1. HfZrS4 in #115: SevenNet-0 (machine-learned potential) atomic volume 20.6 Å3/atom
2. NbHfSTe3 in #156: r2SCAN+rVV10 mass density 7.048 g/cm3, average nearest-neighbor distance 2.735 Å, lattice parameter a 3.700 Å, c-axis length 13.64 Å, average nearest-neighbor distance at the 6-coordinate Hf site 2.725 Å
3. Ti3SiO8 in #12, biaxially strained by +0.8% in the (001) plane: GFN1-xTB (tight binding) atomic volume 9.0 Å3/atom
4. In2PCl in R-3m: DFT-PBE lattice parameter a 4.148 Å, c-axis length 20.72 Å, mass density 4.776 g/cm3, average nearest-neighbor distance 2.869 Å
5. TaReS2Te2 in #44, +3% (010) biaxial strain, out-of-plane dimension fixed: DFT-PBEsol DOS within ~0.4 eV of EF 0.510 states/eV per atom, elastic strain energy 18.27 meV atom⁻¹, ⟨σ∥⟩ (tension positive) 4.089 GPa
6. Ti3VO8 in #21: DFT-PBE highest spin magnetic moment among all atomic sites 0.839 μ_B
7. RhPtO4 in Cmmm: SevenNet-0 (machine-learned potential) G_Hill 65.72 GPa, modulus of elasticity (Hill average) 179.9 GPa
8. gallium-I, +3.6% (100) biaxial strain, out-of-plane dimension fixed: DFT-PBE (remark: without LO-TO splitting) highest Γ-point phonon frequency 195 cm⁻¹ [experimental value: unstrained Ga (Cmce): highest zone-centre phonon = 246 cm⁻¹ (Raman scattering)]
9. Ti6Ni16Ge7 in Fm-3m: PET-MAD-S 1.6 (machine-learned potential) atomic volume 12.4 Å3/atom
10. rock-salt TaC in Fm-3m, -1% biaxial strain in the (001) plane: PET-OMat-S (machine-learned potential) atomic volume 11.1 Å3/atom [experimental value: unstrained TaC (Fm-3m): volume = 11.04 Å³/atom (diffraction)]
11. NaTi2Cr6O13 in R-3: PBE+U total magnetic moment per atom 0.86 μB/atom
12. HfTaSi4 in F222, +2.4% shear strain between [100] and [010]: DFT-PBE average nearest-neighbor distance 2.592 Å, distance from silicon to the closest atom in its first coordination shell 2.565 Å, maximum first-shell bond length around silicon 3.331 Å
13. Sn4S7Se in R3m: DFT-PBE lattice parameter a 7.533 Å, c-axis length 18.22 Å, mass density 4.329 g/cm3, average nearest-neighbor distance 2.612 Å, distance from sulfur to the closest atom in its first coordination shell 2.601 Å, maximum first-shell bond length around sulfur 2.613 Å
14. Bi4S3Te3 in #12: optB88-vdW E_f -0.33 eV per atom
15. tin dioxide in #137, constrained to the ZrO2 lattice: hybrid DFT (HSE06) computed band gap 2.43 eV [experimental value: SnO2 (P42/mnm): band gap = 3.5 eV (n-type electrode)]
16. InGaSeTe in P3m1, +5.4% shear strain between [11-20] and [1-100]: PBE+D3(BJ) (remark: doubtful: the gap is so narrow that the bands may be inverted) electron band mass 0.07 m0
17. Ta2NbVO10 in Pmm2: PBE0 computed band gap 2.90 eV
18. ε-indium monoselenide, biaxially strained by -2.4% in the (0001) plane: DFT (LDA) computed band gap 0.50 eV [experimental value: unstrained InSe (P-6m2): band gap = 1.31 eV (4 K, near-band-edge photoluminescence peak)]
19. TaVN2 in #123: DFT-PBE (remark: not the ground state) total magnetic moment per atom 0.28 μB/atom
20. SiSn in #156: PW91 E_f 0.13 eV per atom
21. LaNiGa2 in #65: DFT-PBE lattice parameter a 4.269 Å, length of lattice vector b 17.73 Å, c-axis length 4.249 Å, mass density 6.961 g/cm3, average nearest-neighbor distance 2.646 Å, distance from gallium to the closest atom in its first coordination shell 2.428 Å
22. Sr4VOsO8 in Cmmm: DFT (r2SCAN) computed gap between occupied and unoccupied bands at the sampled k-points (may overestimate the band gap, reported as 0 below 0.1 eV) 0.00 eV
23. alpha-titanium nitride bromide in #59, biaxially strained by +1.5% in the (001) plane: r2SCAN+rVV10 atomic volume 18.6 Å3/atom [experimental value: unstrained TiNBr (Pmmn): volume = 18.26 Å³/atom (diffraction)]
24. Ti6O in #162: DFT (LDA) DOS within ~0.2 eV of EF 0.766 states/eV per atom
25. Pb2GeSi5 in #8, under uniaxial strain of -3% in the [010] direction, other dimensions fixed: DFT-PBE DOS within ~0.2 eV of EF 0.092 states/eV per atom
26. VC in P-6m2: PET-OMat-S (machine-learned potential) atomic volume 9.2 Å3/atom [experimental value: VC (Fm-3m): volume = 9.14 Å³/atom (diffraction)]
27. GaSc3O6 in R-3: DFT (r2SCAN) computed band gap 4.84 eV
28. argutite (germanium dioxide): PBE+SOC electron band mass 0.23 m0
29. LaCu2 in #191, P = 4.5 GPa: DFT-PBEsol ρ0λ within the basal plane 9.301 10⁻¹⁶ Ω m², ρ × λ parallel to the c axis 14.71 10⁻¹⁶ Ω m²
30. Sn3Se2Te in I4/mmm, +1% biaxial strain in the (100) plane: DFT-PBEsol c-axis length 18.37 Å, mass density 6.288 g/cm3, average nearest-neighbor distance 2.994 Å, distance from selenium to the closest atom in its first coordination shell 2.972 Å, maximum first-shell bond length around selenium 3.042 Å, strain along the (100) plane normal -0.916 %
31. Cs2PdBr4 in P4/mmm: DFT-PBEsol computed min. direct gap 1.433 eV
32. ScInN2 in #123: DFT-PBE incompressibility 177 GPa